r2SCAN predicts that Y2ScInN4 (Cmme) (remark: doubtful) has a hole mass (harmonic mean over directions) of 0.499 m_e.

HSE06 predicts that orthorhombic In3PAs2 (Pmm2) ((001) plane strained biaxially by +2%, remaining dimensions unchanged) has a calculated band gap of 0.39 eV. In experiments on unstrained In3PAs2 (alloy, F-43m), the band gap is 0.7 eV (0 K, transmission edge and photoluminescence).